Computed values

Mg2Si3O8 (C2/m); DFT (r2SCAN); volume per atom: 9.0 Å³ per atom
Co2ZnSi (Cmmm); DFT-PBEsol (remark: doubtful: it relaxed to a cell whose proportions differ from the given one's by over 8%); volume per atom: 10.8 Å³ per atom
LaPt2Ge (Cmcm); PET-OMat-S (machine-learned potential); volume per atom: 20.9 Å³ per atom
CuFe4Pd2Ni (P4/mmm); DFT-PBEsol; volume per atom: 12.1 Å³ per atom
Zr2CuZn6 (P-3m1); r²SCAN+SOC; volume per atom: 15.6 Å³ per atom
LaPt2SnP (P4/nmm); DFT-PBEsol; volume per atom: 20.0 Å³ per atom
ZnTe (Pmmn); MACE-MPA-0+D3(BJ) (machine-learned potential); volume per atom: 29.1 Å³ per atom; vs expt.: ZnTe (F-43m): volume 28.22 Å³/atom (diffraction)
CaHgSn (P63mc); MACE-MPA-0 (machine-learned potential); volume per atom: 26.8 Å³ per atom